First-principles data

crystal, symmetry, case, expt., functional, remark, result
SnSe2O6, "P21/c, no. 14", +2.4% biaxial strain in the (100) plane, -, SevenNet-l3i5 (machine-learned potential), without LO-TO splitting, ω_max(Γ) 831 cm⁻¹
NiAs-type SnIr, -, +0.5% biaxial strain in the (11-20) plane, -, DFT (PBEsol), -, "mean density of states in a window of roughly ±0.2 eV centred on E_F 0.386 states/eV per atom; mean carrier speed at the Fermi energy 7.878 10⁵ m/s; strain-induced change in total energy 0.642 meV atom⁻¹; average in-plane normal stress (+ tensile, − compressive) 0.993 GPa"
Co8N, "Fm-3m, no. 225", +1.5% shear strain between [001] and [110], -, PBEsol+DMFT, -, maximum long-time d-shell magnetic moment in the paramagnetic phase 1.289 μB; maximum equal-time d-shell moment 1.780 μB; quasiparticle mass renormalization 2.555
BaSnO3, R-3c, -, -, SevenNet-0 (machine-learned potential), -, ΔH_f -2.23 eV atom⁻¹
Cs2SrI3Cl, Immm, -, -, HSE06 hybrid DFT, -, theoretical electronic band gap 4.93 eV
Pd2ZrLa, "P4/mmm, no. 123", -, -, BEEF-vdW, -, volume 22.1 Å3/atom
SrNiCuSi, P63mc, -, -, r2SCAN meta-GGA, -, length of lattice vector a 4.063 Å; lattice parameter c 10.56 Å; ρ 5.235 g/cc; mean nearest-neighbour distance 2.524 Å
SnGaO2, "R-3m, no. 166", -, -, SOGGA, -, volume 13.2 Å3/atom
AlZr2Sc, "P4/mmm, no. 123", -, -, DFT (PBEsol), -, second-order elastic constant C33 136.7 GPa; second-order elastic constant C44 68.71 GPa; direction-averaged Drude plasma frequency 3.337 eV; Drude plasma frequency for light polarized in the basal plane 3.192 eV; c-axis Drude plasma frequency 3.611 eV; ρ × λ (directional average) 15.34 10⁻¹⁶ Ω m²
Cs2KRbS2, P-4m2, -, -, PBEsol+D3(BJ), -, CBM effective mass 0.34 m0
alpha-tin, "Fd-3m, no. 227", -, volume 34.19 Å³/atom (diffraction), r2SCAN meta-GGA, -, volume 35.4 Å3/atom
RuMo2Ti, "I4/mmm, no. 139", on the lattice of TiTa2Ru, -, DFT (PBEsol), -, bulk resistivity at room temperature 35.3 uOhm cm